Simulation summary

[rVV10] Zr2Ag [I4/mmm]: atomic volume = 21.8 Å3/atom; vs measured: volume = 21.08 Å³/atom (diffraction)
[r2SCAN] tetragonal thallium monoselenide: atomic volume = 29.4 Å3/atom; vs measured: volume = 28.02 Å³/atom (diffraction)
[HSEsol] Re2C [#194]: atomic volume = 11.2 Å3/atom
[r²SCAN0] KOH [P21/c]: atomic volume = 13.4 Å3/atom; vs measured: volume = 14.04 Å³/atom (diffraction)
[HSE06+D3] ZnSnSb2 [I-42d]: atomic volume = 30.1 Å3/atom
[AM05] MgFe2O4 (magnesium ferrite) [#74]: atomic volume = 10.2 Å3/atom; vs measured: MgFe2O4 (P4122): volume = 9.98 Å³/atom (diffraction)
[r²SCAN+U, at 300 K with vibrations] brownmillerite Co2Sr2O5 [#46]: atomic volume = 13.4 Å3/atom; vs measured: volume = 13.36 Å³/atom (diffraction)
[MS2] Bi3TeO9B [#173]: atomic volume = 14.0 Å3/atom; vs measured: volume = 13.97 Å³/atom (293 K, diffraction)
[r²SCAN+D3] delta-titanium hydride [#225]: atomic volume = 7.0 Å3/atom; vs measured: volume = 7.42 Å³/atom (diffraction)
[PBE] pyrite-type zinc disulfide: atomic volume = 18.0 Å3/atom
[rVV10] Nb2K3AsSe11 [#9]: atomic volume = 28.3 Å3/atom; vs measured: volume = 27.76 Å³/atom (diffraction)
[revPBE+D3] C15 Zn2Hf [#227]: atomic volume = 15.7 Å3/atom; vs measured: volume = 16.34 Å³/atom (diffraction)
[optB88-vdW] LiBaB9O15 [R-3c]: atomic volume = 11.5 Å3/atom; vs measured: volume = 11.43 Å³/atom (diffraction)
[LDA] CeNi2Al3 [P6/mmm]: atomic volume = 15.4 Å3/atom
[LAK] InYBa2Se5 [#36]: atomic volume = 31.7 Å3/atom; vs measured: volume = 29.37 Å³/atom (153 K, diffraction)
[optB86b-vdW] V5Ge3 [#140]: atomic volume = 13.6 Å3/atom; vs measured: V5Ge3 (P63/mcm): volume = 14.23 Å³/atom (diffraction)